[r2SCAN meta-GGA] Y₆UO₁₂ (#148): V/N = 14.1 Å^3/atom
[DFT (PBEsol)] SrPtGe (#62), compare: structure: V_PBEsol = 20.98 Å^3/atom, E_f (PBEsol) = -0.812 eV per atom
[r2SCAN meta-GGA] K₄PdH₄Te (#12): V/N = 26.6 Å^3/atom
[HSE06+D3] Tl₂S (#194): computed bandgap = 0.00 eV [experiment: Tl2S (R-3): band gap 1.0 eV (approximate)]
[r2SCAN meta-GGA] LiGaGeSe₄ (#82): V/N = 25.4 Å^3/atom
[r2SCAN meta-GGA] SrZnO₂ (#123): V/N = 13.8 Å^3/atom [experiment: SrZnO2 (Pnma): volume 13.90 Å³/atom (diffraction)]
[r2SCAN meta-GGA] AlS (#194): electronic part of the relative permittivity at the r²SCAN level = 5.34
[r2SCAN, from the optical spectrum] Ba₃Bi₄I₂ (#139): plasma frequency ω_p of the free electrons = 4.80 eV